Computed values

As measured, V2O5 (Pmmn) has a volume of 12.65 Å³/atom (diffraction). V2O5 (Cc) was studied in r²SCAN, where its volume equals 13.5 Å³/atom. ClF13P2Sr2 (C2) was studied in r²SCAN, where its volume equals 14.5 Å³/atom. Measurements on CuSbS2 (Pnma) find a volume of 20.69 Å³/atom (diffraction). Within r²SCAN, CuSbS2 (copper antimony disulfide) (Cmc21) is found to have a volume of 22.2 Å³/atom. As2SnY (P4/mmm) was studied in r2SCAN+rVV10, where its volume equals 24.4 Å³/atom. LiMgPt3Zn (P4mm) was studied in r²SCAN, where its volume equals 14.1 Å³/atom. Within PBE, BaCu2Ge2 (I4/mmm) is found to have a volume of 20.5 Å³/atom. GaGeS (R-3m) was studied in r2SCAN+D4, where its volume equals 22.2 Å³/atom. I4Li3Na (Pca21) was studied in r2SCAN+rVV10, where its volume equals 34.3 Å³/atom. HfRb3S2Sb (Cm) was studied in r2SCAN+rVV10, where its volume equals 34.3 Å³/atom. Ac2MgO4 (Cmce) was studied in PBEsol, where its volume equals 14.5 Å³/atom. Within vdW-DF-cx, Tl3(OH)2Cl (C2/m) is found to have a volume of 18.2 Å³/atom. Within r2SCAN+rVV10, As2Ge2MgS2 (P-3m1) is found to have a volume of 22.4 Å³/atom.